DFT results

At the PBE level, the (10-10) surface of HfMoP in P-62m (12.0 Å film) shows a γ_surf of 2.23 J m⁻².
At the PBEsol level, the (100) Zr₅CN₄ surface in C2/m, #12 (18.7 Å slab) shows an avg. NN distance rNN of 2.217 Å, a film thickness measured between the outermost atomic centers of 17.40 Å and a minimum interatomic distance of 2.043 Å.
At the PET-OMat-S (machine-learned potential) level, LaMn2Ir2As12 in C2/m shows a cell volume per atom of 18.2 A^3/atom.
According to r2SCAN, the (112̄0) MoNb₂TiN₄ surface in P6̄m2, #187 (5.8 Å slab) (remark: doubtful: it includes the strain energy of another functional's geometry) has a γ_surf of 2.53 J m⁻².
According to PBEsol, a neutral Li interstitial in willemite-II Si3N4 in I-43d (28-atom cell, N-rich) has an E_form of 4.13 eV.
At the PBEsol level, Ce2NAs in R-3m shows an average Fermi velocity of 0.997 10⁵ m/s.
At the MACE-MPA-0 (machine-learned potential) level, ordered Sn₀.₅Ge₂.₅N₄ in I4̄, #82 shows a longitudinal wave velocity of the polycrystalline aggregate of 6.980 km/s, an isotropic aggregate VS of 3.729 km/s and a θD from the mean sound velocity of 535.8 K.
According to HSE06@PBE, a neutral Te interstitial in rock-salt PbTe in Fm-3m (32-atom cell) has a calculated width of the largest electronic gap close to EF of 0.502 eV and a calculated E_LUMO − E_HOMO of 0.502 eV. In experiments on undoped PbTe (rock-salt, Fm-3m), the band gap is 0.3 eV.
At the PBEsol level, a slab cut parallel to the (0001) plane of In (roughly 8 Å in thickness, outermost In sites occupied by Al) shows an electron work function of 4.44 eV.
At the PBE level, Pb substituting for Al (site 1 of 3) in Al3GaO6 in Cm (1 in 9) shows a calculated width of the largest electronic gap close to EF of 1.872 eV and a calculated E_LUMO − E_HOMO of 0.064 eV. In the lab, Al3GaO6 (alloy, R-3c) shows a band gap of 7.88 eV (film, XPS energy-loss onset).
At the vdW-DF-C09 level, the (0001) hexagonal NbSi₂ surface (8.8 Å slab) shows an electronic DOS in a window of about ±0.2 eV centered on the Fermi energy of 0.771 states/eV per atom.
According to HSE06@PBE, PtPdSe2S2 in Pc has a calculated lowest direct bandgap of 1.529 eV.
According to WC, the (112̄0) LuF₃ surface in P3̄m1, #164 (7.7 Å slab) has an ionization energy of 8.34 eV.
At the PBE level, the (11-20) surface of Mo2N in R-3m (5.8 Å film) shows an electronic DOS in a window of about ±0.2 eV centered on the Fermi energy of 0.741 states/eV per atom.
According to PBEsol, Fe substituting for Mo in gamma-MoC in P-6m2 (12.5% Fe) has a lattice parameter along the a axis of 2.871 Å, a cell length c of 2.776 Å, an average of the 6 shortest interatomic distances from the doping site of 2.135 Å and a relative change in volume per atom of -2.655 %.
According to PBE, the (0001) lonsdaleite-type Sn surface (film thickness: 15.4 Å, termination: H) has a nucleus-to-nucleus film thickness excluding hydrogen atoms of 12.39 Å and a minimum interatomic distance excluding H atoms of 2.856 Å.